r²SCAN predicts that SrAl2HfO6 (R32) (at 16 GPa) has a (V − V0)/V0 of -6.801 %.

r²SCAN predicts that ZnCd3O4 (P-43m) (+2.25% uniaxial strain along [001]) has a total energy per atom referenced to zero strain of 0.624 meV/atom and a uniaxial stress (tension positive) of 0.652 GPa.

PET-OMat-S (machine-learned potential) predicts that Al2InN5Sc2 (C2/m) has a transverse sound velocity vt of the polycrystalline aggregate of 4.848 km s⁻¹ and a θD^el of 729.3 K.

WC predicts that K2O3Sn2 (I213) (+1.6% biaxial strain in the (111) plane) has a hole conductivity effective mass (directional harmonic mean) of 0.199 m_0, a total energy per atom referenced to zero strain of 1.913 meV/atom and a mean in-plane normal stress in the tension-positive convention of 0.920 GPa.

EAM (force field) gives CoCu7 (Pmmm) a G_VRH of 51.26 GPa and a Young's modulus (Voigt–Reuss–Hill average) of 136.4 GPa.

r²SCAN+D3(BJ) predicts that As2Cl2Na3Sb (Fmm2) has a D(E) averaged from about 0.2 eV below to about 0.2 eV above EF of 0.324 states/eV per atom.

MACE-MPA-0 (machine-learned potential) predicts that Fe2SSe (P-6m2) (remark: without LO-TO splitting) has a maximum zone-center phonon frequency (no LO-TO splitting) of 225 cm⁻¹.

HSE06@PBE gives GeSi3 (P-4m2) a calculated Eg of 0.89 eV.

rigid-ion Morse (force field) predicts that Ba2O6SnZr (P4/mmm) (remark: without LO-TO splitting) has a maximum zone-center phonon frequency (no LO-TO splitting) of 846 cm⁻¹.

PBEsol predicts that manganese monotelluride (P63/mmc) (at 2 GPa) has a (V − V0)/V0 of -4.837 %.

HSE06@PBE predicts that BaHf2O6Sr (P4/mmm) has a calculated Eg of 5.46 eV.

MACE-MPA-0 (machine-learned potential) gives CdZn5S6 (P3m1) (+1.5% biaxial strain in the (0001) plane) a volume of 21.6 Å^3/atom.

MS2 predicts that Co3PtSi2Sn2 (Pm) (remark: doubtful: it includes the strain energy of another functional's geometry) has a formation energy per atom of -0.16 eV/atom.

PBE gives LaLuO6Y2 (Cm) (+0.75% biaxial strain in the (100) plane) a total energy per atom referenced to zero strain of 1.189 meV/atom and a mean in-plane normal stress in the tension-positive convention of 1.885 GPa.

optB88-vdW gives 2H-WSe2 (P63/mmc) (at 1.5 GPa) (remark: without LO-TO splitting) a maximum zone-center phonon frequency (no LO-TO splitting) of 294 cm⁻¹. Measurements on WSe2 (P63/mmc) at ambient pressure find a highest zone-centre phonon of 310 cm⁻¹ (resonant Raman scattering).

PBEsol gives AgLi3H8N4 (I-4) (remark: doubtful) a hole conductivity effective mass (directional harmonic mean) of 2.507 m_0.

HSE06@PBE predicts that In2LaO6Y (P3m1) (at 9 GPa) has a calculated Eg of 3.00 eV.

PBEsol predicts that O6Pb2SnTi (P4mm) has a volume of 13.0 Å^3/atom.

LDA gives Ag3Bi (Pmm2) (on the lattice of Ag3Sb) a D(E) averaged from about 0.2 eV below to about 0.2 eV above EF of 0.280 states/eV per atom and a ⟨vF⟩ of 10.03 10⁵ m/s.

PBE+D3(BJ) predicts that tungsten(IV) sulfide (P63/mmc) (-1.2% uniaxial strain along [11-20]) has a calculated Eg of 0.87 eV. Measurements on unstrained WS2 (2H, P63/mmc) find a band gap of 1.35 eV.

HSE06 predicts that a sheet of MoSeTe has a calculated direct band gap of 1.918 eV.

LDA predicts that MoS2Se2W (P-6m2) has a hole conductivity effective mass (directional harmonic mean) of 0.758 m_0.

PBEsol predicts that MgSSeSn (R3m) has an elastic modulus C33 of 96.97 GPa and an elastic modulus C44 of 39.29 GPa.

PET-OMAD-S (machine-learned potential) gives BaS (Pm-3m) a formation energy per atom of -1.94 eV/atom. As measured, BaS (Fm-3m) has a formation enthalpy of -464 kJ/mol (298 K).

PBEsol+D3 gives rock-salt NaF (Fm-3m) a calculated Eg of 6.29 eV. Experiment gives it a band gap of 11.5 eV.

PBE gives Fe6GaZn (P2/m) a D(E) averaged from about 0.2 eV below to about 0.2 eV above EF of 0.689 states/eV per atom, a near-EF spin polarization of -15.40 % and a largest local spin magnetic moment μ_spin of 2.427 μ_B.

LDA gives Hf3Ni2Si3 (Cmcm) (+1% biaxial strain in the (001) plane) a maximum first-shell bond length around silicon of 2.804 Å.

PBE+U predicts that Mn4O8Pb (C2/m) has a magnetic moment of 1.23 μB/atom.

PET-OMAD-S+D3(BJ) (machine-learned potential) predicts that Se5Te3W4 (Cm) has a lowest ω_opt(Γ) (< 0 if imaginary) of 29.42 cm⁻¹.

non-SCC DFTB (tight binding) predicts that high quartz (silicon(IV) oxide) (-3% biaxial strain in the (10-10) plane) has a volume of 12.7 Å^3/atom. Experimentally, unstrained SiO2 (P6222) has a volume of 13.23 Å³/atom (diffraction).

rev-vdW-DF2 predicts that SnTe4Ti (P-3m1) (at 1.5 GPa) has a (V − V0)/V0 of -4.121 %.

PBEsol gives AlAs2Ga2P (P3m1) (+0.75% biaxial strain in the (11-20) plane) (remark: doubtful) an orientationally averaged electronic relative permittivity εr,∞ of 11.54 and a long-wavelength refractive index n∞ averaged over polarisation directions of 3.396.